Computed values

crystal & space group & case & observed & functional & average volume per atom [Å³/atom] \\
\hline
LuHBrI & P-3m1, #164 & P-3m1 chemical order, 15% hetero-pairs & - & r²SCAN+D3(BJ) & 23.2 \\
PbZn4S3Se2 & Imm2 & - & - & HSE06 & 23.8 \\
K$_3$NiO$_2$ & P4$_2$/mnm, #136 & - & K3NiO2 (P41212): volume = 21.34 Å³/atom (diffraction) & PET-OMat-S (machine-learned potential) & 22.0 \\
BaSrZr2O6 & Imm2 & - & - & rigid-ion Morse (force field) & 14.5 \\